Computed values

TiMnAu6 (C2/m) | r2SCAN meta-GGA | average volume per atom: 17.0 A^3/atom
alpha-nickel(II) molybdate, under biaxial strain of +2.4% in the (100) plane | GGA-PBEsol | average volume per atom: 12.2 A^3/atom
AgFeS2 (P63/mmc) | MACE-MPA-0 (machine-learned potential) | average volume per atom: 17.1 A^3/atom; vs observed: AgFeS2 (I-42d): volume = 20.62 Å³/atom (diffraction)
AlFe2V (P4/mmm, tetragonal) | r2SCAN meta-GGA | average volume per atom: 11.4 A^3/atom
Ga4InP4Sb (Imm2, orthorhombic), under biaxial strain of -1% in the (001) plane | GFN1-xTB (tight binding) | average volume per atom: 23.7 A^3/atom
FeNi4Pt (C2/m, monoclinic) | GGA-PBEsol | average volume per atom: 11.4 A^3/atom
BeSe2 (Pnnm), at 6 GPa | r2SCAN-L | average volume per atom: 16.7 A^3/atom
CuLaO8SSe (P3m1, trigonal) | r2SCAN meta-GGA | average volume per atom: 14.2 A^3/atom
Cu3Au-type HfIr3, under 2 GPa | SCAN | average volume per atom: 14.6 A^3/atom; vs observed: HfIr3 (Pm-3m) at ambient pressure: volume = 15.13 Å³/atom (diffraction)
B5CSm (P4mm, tetragonal), under biaxial strain of +1% in the (001) plane | SevenNet-l3i5 (machine-learned potential) | average volume per atom: 9.9 A^3/atom
CaK2Mn2Te4 (Cm, monoclinic) | r2SCAN meta-GGA | average volume per atom: 33.6 A^3/atom
Cu4Pd8Sc3Y (Immm, orthorhombic) | PET-OMat-S (machine-learned potential) | average volume per atom: 15.9 A^3/atom
Hf4NiPd7Zn4 (P-43m) | HSE06 hybrid DFT | average volume per atom: 15.9 A^3/atom
As2CdCoMgO8 (P1, triclinic), under biaxial strain of +0.8% in the (001) plane | GGA-PBEsol | average volume per atom: 12.8 A^3/atom
Fe4Pd2Pt3 (C2/m, monoclinic) | GGA-PBEsol | average volume per atom: 13.5 A^3/atom
CuIr3Si4Zr2 (P-4m2, tetragonal), under biaxial strain of +2% in the (001) plane | GGA-PBEsol | average volume per atom: 15.5 A^3/atom
TaNbAsP (Cm) | SevenNet-0 (machine-learned potential) | average volume per atom: 17.0 A^3/atom
Hg6S5Te (R3) | WC | average volume per atom: 27.1 A^3/atom
AgAl6CuNi2 (P3m1, trigonal) | r2SCAN meta-GGA | average volume per atom: 14.7 A^3/atom
Ag2O4Sc (I4_1/a, tetragonal) | GGA-PBEsol | average volume per atom: 11.4 A^3/atom
AsFeNi5 (P4/mmm, tetragonal), under 5 GPa | PET-OMat-S (machine-learned potential) | average volume per atom: 11.8 A^3/atom
L12 FePt3, under 5 GPa | MEAM (force field) (remark: not the ground state) | average volume per atom: 13.9 A^3/atom; vs observed: FePt3 (Pm-3m) at ambient pressure: volume = 14.42 Å³/atom (diffraction)
C4Hf5O (R-3m, rhombohedral) | HSE06 hybrid DFT | average volume per atom: 12.4 A^3/atom
B2GeMnO6 (R-3, rhombohedral), FM state | GGA-PBEsol | average volume per atom: 9.1 A^3/atom